| crystal | space group | system | theory | remark | result | expt. |
|---|---|---|---|---|---|---|
| calcite CaCO3 | R-3c | at 20 GPa | r2SCAN | - | unit cell dimension a 4.951 Å; lattice constant c 14.58 Å; density 3.222 g/cm^3; mean distance to the closest neighbouring atom 1.466 Å; shortest center-to-vertex distance in the Ca coordination polyhedron 2.227 Å; maximum first-shell bond length around calcium 2.227 Å | CaCO3 (R-3c) at ambient pressure: density 2.7 g/cm³ (298 K); CaCO3 (calcite, R-3c) at ambient pressure: a = 4.99, c = 17.04 Å |
| Ti₂W₃ | #139 | on the lattice of W3Mo2 | PBEsol | - | phonon contribution to the basal-plane electrical resistivity at 300 K 29.00 micro-ohm cm; c-axis ρe-ph at 300 K 44.72 micro-ohm cm; electron-phonon coupling constant λ 1.093; mean free path of electrons at 300 K 3.221 nm | - |
| TaZrC₂ | #123 | - | PBEsol | - | unit cell dimension a 3.219 Å; lattice constant c 4.526 Å; density 10.49 g/cm^3; mean distance to the closest neighbouring atom 2.263 Å | - |
| CaAl2Si2-type Mg₂BaAs₂ | #164 | - | PET-OMAD-S (machine-learned potential) | - | mean phonon thermal conductivity κph at a temperature of 300 K 4.671 W/mK; κ_lat ⊥ c at 300 K 4.887 W/mK; c-axis lattice thermal conductivity at 300 K 4.241 W/mK; average lattice thermal conductivity of the isotopically pure crystal at 300 K 4.719 W/mK | - |
| Nb2MoCN2 | P-6m2 | - | r2SCAN | - | (ρλ)_c 147.7 10⁻¹⁶ Ω m² | - |
| antifluorite Li₂Te | - | - | r²SCAN+D3(BJ) | - | harmonic mean of the directional hole effective masses 0.485 m0 | - |
| OsO₂ | #136 | - | PBEsol | - | electronic density of states near the Fermi level (within about 0.2 eV) 0.463 states/eV per atom; Drude plasma energy ħω_p averaged over directions 3.433 eV; basal-plane Drude plasma energy ħω_p 3.472 eV; intraband plasma frequency ωp (E ∥ c) 3.354 eV; orientation-averaged ρλ product 15.53 10⁻¹⁶ Ω m²; basal-plane ρλ 15.26 10⁻¹⁶ Ω m² | - |
| Cu3Au-type Pt₃Sc | - | - | WC | - | electronic density of states near the Fermi level (within about 0.2 eV) 0.659 states/eV per atom; mean Fermi speed 3.995 10⁵ m/s | - |
| hcp Li | - | - | PBE | - | orientation-averaged ρλ product 9.511 10⁻¹⁶ Ω m²; basal-plane ρλ 9.329 10⁻¹⁶ Ω m²; (ρλ)_c 9.899 10⁻¹⁶ Ω m²; Voigt-Reuss-Hill Poisson ratio ν_VRH 0.354; longitudinal wave speed cL in a polycrystal 5.914 km s⁻¹; shear sound speed (polycrystalline) 2.812 km s⁻¹ | Li (Im-3m): longitudinal speed of sound 5.27 km/s (polycrystal, 295 K, ultrasonic pulse-echo), transverse speed of sound 2.8 km/s; Li (phase not stated): Poisson's ratio 0.359 (83 K) |
| Ti2Cd | I4/mmm | -0.8% biaxial strain in the (001) plane | r2SCAN | - | cell volume per atom 18.0 Å3/atom | unstrained Ti2Cd (I4/mmm): volume 18.36 Å³/atom (diffraction) |
| Mo₂Ti | #139 | - | PBE | - | min. optical phonon freq. at Γ (imag. as negative) 217.1 1/cm | - |
| GaAl2P2N | I-4m2 | - | PBEsol | - | c13 83.25 GPa; c33 126.2 GPa; c44 72.59 GPa; Voigt-Reuss-Hill Poisson ratio ν_VRH 0.271; empirically estimated Vickers hardness 8.834 GPa; longitudinal wave speed cL in a polycrystal 7.419 km s⁻¹ | - |
| ordered Mg₀.₂₅Zn₀.₇₅Se | #121 | - | PBE | - | calculated lowest direct band-gap energy E_dir 1.377 eV | - |
| GaYN₂ | #115 | - | WC | doubtful: it includes the strain energy of another functional's geometry | formation energy per atom -0.85 eV per atom | - |
| NaMgGe | P4/nmm | - | PBEsol | - | density 2.844 g/cm^3; mean distance to the closest neighbouring atom 2.892 Å; unit cell dimension a 4.249 Å; lattice constant c 7.756 Å; avg. NN distance at the Mg site (8 neighbors) 2.896 Å | - |
| TiSiC₂ | #115 | - | r2SCAN | doubtful: it includes the strain energy of another functional's geometry | formation energy per atom -0.24 eV per atom | - |